Simulation summary

Calculations on AsLi₂Na (Fm3̄m) with HSE12 yield a computed smallest valence-to-conduction band gap at the same k-point of 2.744 eV.

With DFT (PBEsol), we obtain for NNb (Cm) (same cell size and shape as WN) a computed band gap Eg of 0.0 eV. Measurements on unstrained NNb (Fm-3m) find a band gap of 0 eV (a metal, no gap).

With optPBE-vdW, we obtain for Ni3Al (Fm-3m) a computed band gap Eg of 0.0 eV. In experiments on Ni3Al (phase not stated), the band gap is 0 eV (metallic, no gap).

Calculations on CdCuY₂ (P4/mmm) with HSE06 hybrid DFT yield a C13 of 46.70 GPa, a C33 of 94.65 GPa, a C44 of 41.12 GPa, an isotropic Poisson ratio (VRH) of 0.275, a vL (polycrystal) of 4.154 km s⁻¹ and a speed of sound (shear waves, polycrystal) of 2.314 km s⁻¹.